Simulation summary

[PBE] TaYO4 (space group #115): volumetric mass density = 7.940 g cm⁻³, a-axis lattice constant = 3.584 Å, lattice constant c = 5.434 Å [experiment: TaYO4 (phase not stated): density = 7.5 g/cm³ (Nb-activated phosphor)]
[PBEsol] RuTiCN (space group #8): volumetric mass density = 7.526 g cm⁻³, mean distance to the closest neighbouring atom = 2.036 Å, a-axis lattice constant = 12.90 Å, b lattice parameter = 3.134 Å, lattice constant c = 5.821 Å, β angle of the conventional unit cell = 100.2 degrees
[PBEsol] Li6CSe (space group #187): volumetric mass density = 2.119 g cm⁻³, minimum first-shell distance around Li = 2.063 Å
[PBEsol] Hg7SSe6 (space group Imm2): volumetric mass density = 7.951 g cm⁻³, mean distance to the closest neighbouring atom = 2.625 Å, a-axis lattice constant = 4.325 Å, b lattice parameter = 30.25 Å, lattice constant c = 6.098 Å, ⟨d⟩ from the Hg site to its 4 NNs = 2.646 Å
[PBEsol] CoSi (space group #194), NiAs-type input structure: volumetric mass density = 6.007 g cm⁻³, mean distance to the closest neighbouring atom = 2.295 Å, a-axis lattice constant = 3.342 Å, lattice constant c = 4.975 Å, minimum distance from Co to any other atom = 2.295 Å [experiment: CoSi (cubic, P213): density = 6.65 g/cm³]
[PBE] zinc-blende GaAs (space group F-43m), +1% biaxial strain in the (001) plane: volumetric mass density = 4.950 g cm⁻³, mean distance to the closest neighbouring atom = 2.507 Å, minimum first-shell distance around As = 2.507 Å, longest As bond length in the first coordination shell = 2.507 Å, εzz (z normal to the (001) plane) = -0.854 % [experiment: unstrained GaAs (F-43m): density = 5.3169 g/cm³ (single crystal, 298 K)]
[PBEsol] MoTaC2 (space group P-3m1): volumetric mass density = 11.49 g cm⁻³, mean distance to the closest neighbouring atom = 2.216 Å, a-axis lattice constant = 2.975 Å, lattice constant c = 5.677 Å, ⟨d⟩ from the Ta site to its 6 NNs = 2.253 Å
[PBEsol] HfGe2SiO8 (space group #65): volumetric mass density = 6.810 g cm⁻³, mean distance to the closest neighbouring atom = 1.865 Å, a-axis lattice constant = 6.224 Å, b lattice parameter = 6.394 Å, lattice constant c = 5.880 Å, ⟨d⟩ from the Hf site to its 6 NNs = 2.037 Å
[r²SCAN] Li2La2Si3O10 (space group I4/mmm): volumetric mass density = 5.056 g cm⁻³, mean distance to the closest neighbouring atom = 1.834 Å, a-axis lattice constant = 3.506 Å, lattice constant c = 28.64 Å, ⟨d⟩ from the Li site to its 5 NNs = 2.363 Å
[PBE] SnSiO4 (space group P2): volumetric mass density = 3.679 g cm⁻³, mean distance to the closest neighbouring atom = 1.724 Å, a-axis lattice constant = 5.854 Å, b lattice parameter = 5.144 Å, lattice constant c = 9.483 Å, β angle of the conventional unit cell = 91.57 degrees
[PBEsol] FeCoB (space group #46): volumetric mass density = 8.134 g cm⁻³, mean distance to the closest neighbouring atom = 2.104 Å, a-axis lattice constant = 4.150 Å, b lattice parameter = 4.975 Å, lattice constant c = 4.967 Å, ⟨d⟩ from the Fe site to its 15 NNs = 2.447 Å
[PBEsol] AlGa3N3As (space group #156): volumetric mass density = 5.455 g cm⁻³, mean distance to the closest neighbouring atom = 1.999 Å, a-axis lattice constant = 3.305 Å, lattice constant c = 11.36 Å, average distance from the Ga site to the atoms in its nearest-neighbour shell = 1.985 Å
[PBEsol] SrPbNF (space group #160): volumetric mass density = 6.841 g cm⁻³, mean distance to the closest neighbouring atom = 2.424 Å, a-axis lattice constant = 3.638 Å, lattice constant c = 20.83 Å, ⟨d⟩ from the Pb site to its 3 NNs = 2.457 Å
[PBEsol] ordered In0.75Ga0.25P (space group #215), -2.4% axial strain in the [110] direction: volumetric mass density = 4.713 g cm⁻³, mean distance to the closest neighbouring atom = 2.431 Å, minimum first-shell distance around P = 2.370 Å, longest P bond length in the first coordination shell = 2.533 Å, average Poisson strain = 0.645 %
[PBE] HfZrSr2O6 (space group #124): volumetric mass density = 6.391 g cm⁻³, mean distance to the closest neighbouring atom = 2.198 Å, a-axis lattice constant = 5.798 Å, lattice constant c = 8.363 Å
[PBEsol] MgRbHBr2 (space group #47): volumetric mass density = 3.754 g cm⁻³, mean distance to the closest neighbouring atom = 2.557 Å, a-axis lattice constant = 3.857 Å, b lattice parameter = 4.017 Å, lattice constant c = 7.726 Å, ⟨d⟩ from the Rb site to its 8 NNs = 3.413 Å
[LDA] ScGe (space group #225): volumetric mass density = 4.986 g cm⁻³, mean distance to the closest neighbouring atom = 2.695 Å, a-axis lattice constant = 5.390 Å, ⟨d⟩ from the Sc site to its 6 NNs = 2.695 Å
[r²SCAN] MnNa2O3 (space group #12) (remark: not the ground state): volumetric mass density = 4.026 g cm⁻³, mean distance to the closest neighbouring atom = 2.033 Å, a-axis lattice constant = 5.176 Å, b lattice parameter = 8.974 Å, lattice constant c = 5.579 Å, β angle of the conventional unit cell = 108.5 degrees
[PBE+D3(BJ)] Se (space group #55): volumetric mass density = 5.919 g cm⁻³, mean distance to the closest neighbouring atom = 2.578 Å, a-axis lattice constant = 4.010 Å, b lattice parameter = 7.936 Å, lattice constant c = 2.784 Å, minimum distance from Se to any other atom = 2.578 Å [experiment: Se (metallic, P3121): density = 4.79 g/cm³ (298 K)]
[PBE] InGa2N3 (space group #186): volumetric mass density = 6.234 g cm⁻³, mean distance to the closest neighbouring atom = 1.993 Å, a-axis lattice constant = 3.334 Å, lattice constant c = 16.40 Å, ⟨d⟩ from the In site to its 4 NNs = 2.131 Å
[PBEsol] NiCuCaP2 (space group #119): volumetric mass density = 5.191 g cm⁻³, mean distance to the closest neighbouring atom = 2.424 Å, a-axis lattice constant = 3.897 Å, lattice constant c = 9.446 Å, ⟨d⟩ from the Cu site to its 4 NNs = 2.303 Å
[rVV10] Hf3SnS8 (space group P-3m1): volumetric mass density = 5.484 g cm⁻³, mean distance to the closest neighbouring atom = 2.581 Å, a-axis lattice constant = 3.684 Å, lattice constant c = 23.45 Å, ⟨d⟩ from the Sn site to its 6 NNs = 2.607 Å
[PBE] MgGeSSe (space group R3m): volumetric mass density = 4.150 g cm⁻³, mean distance to the closest neighbouring atom = 2.680 Å, a-axis lattice constant = 3.886 Å, lattice constant c = 19.09 Å, ⟨d⟩ from the Ge site to its 6 NNs = 2.796 Å
[PBEsol] BiBaO2Cl (space group #63): volumetric mass density = 6.375 g cm⁻³, mean distance to the closest neighbouring atom = 2.503 Å, a-axis lattice constant = 5.874 Å, b lattice parameter = 12.86 Å, lattice constant c = 5.705 Å, ⟨d⟩ from the Ba site to its 4 NNs = 2.631 Å [experiment: a = 5.88, b = 12.945, c = 5.677 Å (single crystal, single-crystal X-ray diffraction, on the paper's own axes)]
[LDA] RhSb3 (space group Im-3), +2.4% biaxial strain in the (001) plane: volumetric mass density = 7.715 g cm⁻³, mean distance to the closest neighbouring atom = 2.615 Å, minimum first-shell distance around Sb = 2.592 Å, longest Sb bond length in the first coordination shell = 3.016 Å, εzz (z normal to the (001) plane) = -1.278 % [experiment: unstrained RhSb3 (skutterudite, Im-3): density = 7.9 g/cm³ (298 K, X-ray density)]
[PBEsol] CoNi2Ge6 (space group Immm): volumetric mass density = 7.579 g cm⁻³, mean distance to the closest neighbouring atom = 2.430 Å, a-axis lattice constant = 3.992 Å, b lattice parameter = 5.630 Å, lattice constant c = 11.93 Å, ⟨d⟩ from the Ge site to its 4 NNs = 2.440 Å
[PBE] TiSnBa2O6 (space group #99): volumetric mass density = 6.330 g cm⁻³, mean distance to the closest neighbouring atom = 2.158 Å, a-axis lattice constant = 5.782 Å, lattice constant c = 4.216 Å, minimum distance from Sn to any other atom = 2.099 Å
[PBE] ordered ZrGe0.5Sn0.5 (space group #156): volumetric mass density = 6.443 g cm⁻³, mean distance to the closest neighbouring atom = 2.844 Å, a-axis lattice constant = 3.487 Å, lattice constant c = 18.29 Å, ⟨d⟩ from the Zr site to its 4 NNs = 2.933 Å
[rev-vdW-DF2] MgSn2O3 (space group #67): volumetric mass density = 4.742 g cm⁻³, mean distance to the closest neighbouring atom = 2.115 Å, a-axis lattice constant = 5.495 Å, b lattice parameter = 16.41 Å, lattice constant c = 4.811 Å, ⟨d⟩ from the Mg site to its 4 NNs = 1.993 Å
[PBEsol] Al4AgAu (space group #66): volumetric mass density = 6.647 g cm⁻³, mean distance to the closest neighbouring atom = 2.656 Å, a-axis lattice constant = 5.361 Å, b lattice parameter = 8.687 Å, lattice constant c = 8.855 Å, ⟨d⟩ from the Ag site to its 10 NNs = 2.716 Å
[rev-vdW-DF2] SbBN2 (space group P-62m): volumetric mass density = 5.452 g cm⁻³, mean distance to the closest neighbouring atom = 1.678 Å, a-axis lattice constant = 5.437 Å, ⟨d⟩ from the Sb site to its 3 NNs = 2.167 Å
[PBEsol] TlGaPAs (space group P3m1): volumetric mass density = 6.357 g cm⁻³, mean distance to the closest neighbouring atom = 2.489 Å, a-axis lattice constant = 4.095 Å, lattice constant c = 6.835 Å, ⟨d⟩ from the Tl site to its 4 NNs = 2.607 Å